With r2SCAN meta-GGA, we obtain for Pd2As in P-62m a mean atomic volume of 15.7 Å³ per atom. Experimentally, Pd2As (Cmc21) has a volume of 14.98 Å³/atom (diffraction).
Calculations on ordered Mg$_{0.25}$Cd$_{0.25}$Zn$_{0.5}$O in Cm with DFT (PBEsol) yield a mean atomic volume of 12.9 Å³ per atom.
With DFT (PBE), we obtain for HfAl3 in Fmmm a mean atomic volume of 17.2 Å³ per atom.
With PET-OMAD-S (machine-learned potential), we obtain for Si4Sn3Ge in P-43m a mean atomic volume of 25.4 Å³ per atom.